## Cu8PbS12Si3 in P1
B3LYP results
volume per atom: 20.1 Å3/atom

## NiRe3 in P63/mmc
r2SCAN results
volume per atom: 13.6 Å3/atom

## ordered In0.75Al0.25P in P-43m
HSE06 results
volume per atom: 24.3 Å3/atom

## ReGe53 in F-43m
r2SCAN results
volume per atom: 22.9 Å3/atom

## stannite Cu2HgGeS4 in I-42m
r2SCAN+rVV10 results
volume per atom: 19.6 Å3/atom
experiment: volume 19.84 Å³/atom (diffraction)

## LiTlLaTe4 in P4/nmm
r2SCAN+rVV10 results
volume per atom: 30.7 Å3/atom

## Cu15CdGa4 in P4/mmm
r2SCAN results
volume per atom: 12.4 Å3/atom

## Hf5NbSi4 in P4/m
r2SCAN results
volume per atom: 17.6 Å3/atom